We ran PBEsol on fct PtCo (under biaxial strain of +4.5% in the (001) plane) (remark: doubtful) and found that its magnetocrystalline anisotropy energy (positive for an easy axis) is -0.213 meV/atom and its K<sub>u</sub> is -2.557 MJ/m³. When unstrained PtCo (P4/mmm) is measured, the magnetic anisotropy constant is 4.9 MJ/m³.
When Pt<sub>6</sub>MnTa (space group P4/mmm) is calculated with rVV10 (remark: doubtful), the magnetocrystalline anisotropy energy (positive for an easy axis) is 0.092 meV/atom and the K<sub>u</sub> is 0.920 MJ/m³.
When ZnPt<sub>4</sub>Fe (space group P4/mmm) (-4.5% biaxial strain parallel to (001), zero out-of-plane strain) is calculated with LDA (remark: doubtful), the magnetocrystalline anisotropy energy (positive for an easy axis) is 0.776 meV/atom and the K<sub>u</sub> is 9.898 MJ/m³.
We ran PBEsol on Co<sub>4</sub>FeRu (space group Pmmm) (constrained to the RuFeIr<sub>4</sub> lattice) (remark: doubtful) and found that its magnetocrystalline anisotropy energy (positive for an easy axis) is -0.146 meV/atom and its K<sub>u</sub> is -1.735 MJ/m³.
We ran PBEsol on AlPtFe<sub>2</sub>C (space group P4/mmm) (remark: doubtful) and found that its magnetocrystalline anisotropy energy (positive for an easy axis) is -0.427 meV/atom and its K<sub>u</sub> is -5.915 MJ/m³.
When Fe5Ir (space group P4/mmm) is calculated with PBEsol (remark: doubtful), the magnetocrystalline anisotropy energy (positive for an easy axis) is -0.101 meV/atom and the K<sub>u</sub> is -1.400 MJ/m³.
When NiPdPt<sub>2</sub>Co<sub>2</sub> (space group P4mm) is calculated with PBEsol (remark: doubtful), the magnetocrystalline anisotropy energy (positive for an easy axis) is 0.506 meV/atom and the K<sub>u</sub> is 6.329 MJ/m³.
We ran PBEsol on CoIr<sub>3</sub> (space group I4/mmm) (+2% strain applied along the [001] axis) (remark: doubtful) and found that its magnetocrystalline anisotropy energy (positive for an easy axis) is -0.519 meV/atom and its K<sub>u</sub> is -6.257 MJ/m³.
When Co<sub>2</sub>Cu<sub>3</sub>Mo (space group P-6m2) (constrained to the MoRu<sub>3</sub>Co<sub>2</sub> lattice) is calculated with LDA (remark: doubtful), the magnetocrystalline anisotropy energy (positive for an easy axis) is -0.141 meV/atom and the K<sub>u</sub> is -1.766 MJ/m³.
We ran LDA on CuAgNiCo (space group Pmm2) and found that its magnetocrystalline anisotropy energy (positive for an easy axis) is 0.069 meV/atom, its K<sub>u</sub> is 0.932 MJ/m³, its orbital part of the moment on the most strongly magnetic element is 0.113 μB, its Hill-averaged Poisson ratio is 0.356, its longitudinal sound speed in the polycrystalline material is 5.246 km/s and its polycrystalline transverse sound velocity is 2.484 km/s.
We ran PBEsol on Pd<sub>3</sub>NiCo<sub>2</sub> (space group P3m1) (constrained to the Co<sub>2</sub>NiCu<sub>3</sub> lattice) (remark: doubtful) and found that its magnetocrystalline anisotropy energy (positive for an easy axis) is 0.116 meV/atom and its K<sub>u</sub> is 1.713 MJ/m³.
We ran PBEsol on CoRh<sub>5</sub> (space group P-3m1) (under biaxial strain of -0.5% in the (0001) plane) (remark: doubtful) and found that its magnetocrystalline anisotropy energy (positive for an easy axis) is 0.011 meV/atom.